Simulation summary

Calculations on CuScSi (P63/mmc, hexagonal) with DFT-r2SCAN yield a DOS within ~0.4 eV of EF of 0.420 states/eV per atom.
With DFT-r2SCAN, we obtain for Ag3Cu2Zr (Imm2, orthorhombic) a DOS within ~0.4 eV of EF of 0.470 states/eV per atom.
Calculations on CdHgSe2 (P4/nmm, tetragonal) (superlattice with a 2 + 2 repeat) with DFT (LDA) yield a DOS within ~0.4 eV of EF of 0.461 states/eV per atom.
Calculations on TaVPd (P21/m) (2 + 2 superlattice) with DFT-PBEsol yield a DOS within ~0.4 eV of EF of 0.905 states/eV per atom.
Calculations on GePd4Si (P4/mmm, tetragonal) with DFT-PBEsol yield a DOS within ~0.4 eV of EF of 0.375 states/eV per atom.
With DFT-HSE06, we obtain for PtRhIn4 (P4/mmm) (1 + 1 superlattice) a DOS within ~0.4 eV of EF of 0.347 states/eV per atom.
Calculations on LuNi4Sb2Y (P-6m2, hexagonal) (superlattice with a 1 + 1 repeat) with DFT-r2SCAN yield a DOS within ~0.4 eV of EF of 0.593 states/eV per atom.
Calculations on BaGe2PtSn (I4mm, tetragonal) with DFT-HSE06 yield a DOS within ~0.4 eV of EF of 0.308 states/eV per atom.
With DFT-r2SCAN, we obtain for CoFePd3 (R3m, rhombohedral) a DOS within ~0.4 eV of EF of 0.825 states/eV per atom, a spin polarization near EF of -65.66 % and a maximum spin magnetic moment on a single atom of 3.156 μ_B.
Calculations on Hf2Ti2In2AlGa (Pmm2) (2 + 2 superlattice) with DFT-PBEsol yield a DOS within ~0.4 eV of EF of 0.735 states/eV per atom.
Calculations on Ge2IrNi (Pmc21, orthorhombic) (superlattice with a 1 + 1 repeat) with optB86b-vdW yield a DOS within ~0.4 eV of EF of 0.346 states/eV per atom.
In the lab, MnRu2Sb (Fm-3m) shows an ordered moment of 4.4 μB (for Mn, neutron diffraction). Calculations on MnRu2Sb (P4/mmm) with DFT-r2SCAN yield a DOS within ~0.4 eV of EF of 0.504 states/eV per atom, a spin polarization near EF of 75.83 % and a maximum spin magnetic moment on a single atom of 3.725 μ_B.
With DFT-PBEsol, we obtain for hexagonal close-packed ruthenium metal a DOS within ~0.4 eV of EF of 0.805 states/eV per atom.
Calculations on GeNb6Sb (P-4m2, tetragonal) (superlattice with a 2 + 2 repeat) with DFT-HSE06 yield a DOS within ~0.4 eV of EF of 0.667 states/eV per atom.
With TASK, we obtain for PtSn4-type IrSn4 a DOS within ~0.4 eV of EF of 0.317 states/eV per atom.
Calculations on Ni4W (Immm, orthorhombic) with r2SCAN+rVV10 (remark: doubtful: the average over energy may be far from the value at the Fermi level itself, and can even change the other way) yield a DOS within ~0.4 eV of EF of 1.307 states/eV per atom.